Calculated properties

InSiTe2S [C2] | HSE06+D3(BJ) | calculated band gap: 0.97 eV
RbH [P63/mmc, hexagonal] | DFT (LDA) | calculated band gap: 2.39 eV; vs experimental value: RbH (Fm-3m): optical gap = 4.91 eV (at an unstated temperature, by optical transmission)
LaAuS2 [P21/m, monoclinic], +2.4% [100] uniaxial strain | DFT-PBEsol | cell parameter a: 4.552 Å | b-axis length: 5.552 Å | unit-cell edge length c: 9.941 Å | crystallographic density D_x: 5.418 g/cc | mean distance to the closest neighbouring atom: 2.581 Å | distance from lanthanum to the closest atom in its first coordination shell: 2.857 Å
InGa5B2As8 [R3m, rhombohedral] | r²SCAN+SOC | formation energy: -0.18 eV/atom
ordered SnS1.75Te0.25 [R3m, rhombohedral] | DFT-HSE06 | formation energy: -0.37 eV/atom
ordered Si0.5Ge0.1Sn0.4 [R3m, rhombohedral] | DFT-r2SCAN | atomic volume: 26.0 Å^3/atom
Ta3Ti3CN2 [P3m1] | DFT-r2SCAN | e-ph resistivity at 300 K (I ∥ ab): 47.85 uOhm cm | c-axis resistivity due to electron-phonon scattering at 300 K: 67.85 uOhm cm | EPC constant λ: 0.291 | electronic mean free path at T = 300 K: 5.677 nm
Al5P4Sb [R3m] | r²SCAN+D3(BJ) | formation energy: -0.57 eV/atom
Au2CuSn [R3m, rhombohedral], -0.5% isotropic strain within the (10-10) plane | DFT-r2SCAN | unit-cell edge length c: 14.04 Å | crystallographic density D_x: 12.67 g/cc | mean distance to the closest neighbouring atom: 2.629 Å | distance from copper to the closest atom in its first coordination shell: 2.610 Å | maximum first-shell Cu–neighbour separation r_max: 2.677 Å | strain component in the direction normal to (10-10): 0.768 %
tetragonal LaVO4 [I41/amd, tetragonal] | DFT-HSE06 | calculated band gap: 4.51 eV; vs experimental value: LaVO4 (monoclinic monazite, P21/c): band gap = 3.4 eV (powder, 300 K, diffuse reflectance)
RuB [P-6m2, hexagonal] | DFT-HSE06 | calculated band gap: 0.00 eV
Ge2Al3GaO8 [P1, triclinic] | DFT-r2SCAN | formation energy: -2.40 eV/atom
Cd3Al2Te6 [R3, rhombohedral] | MACE-MPA-0 (machine-learned potential) | lowest q = 0 optical phonon frequency ν_opt (minus sign if imaginary): 34.83 cm⁻¹
NbPt2 [Cmcm, orthorhombic] | r²SCAN+SOC | DOS near E_F (about ±0.2 eV): 0.464 states/eV per atom
Mn5Ga [Cmmm, orthorhombic] | DFT-PBEsol | DOS near E_F (about ±0.2 eV): 0.991 states/eV per atom | spin polarisation in the vicinity of the Fermi level: 39.03 % | Voigt–Reuss–Hill shear modulus: 101.1 GPa | isotropic Young's modulus in the Voigt–Reuss–Hill (VRH) scheme: 263.9 GPa | maximum atom-resolved spin moment: 2.635 μ_B | VRH Poisson's ratio: 0.304
CrMn2Ni [P4/mmm] | DFT-PBEsol (remark: doubtful) | polycrystalline P-wave velocity: 5.909 km/s | transverse wave speed c_T in a polycrystalline solid: 3.131 km/s | θ_D from the mean sound velocity: 463.8 K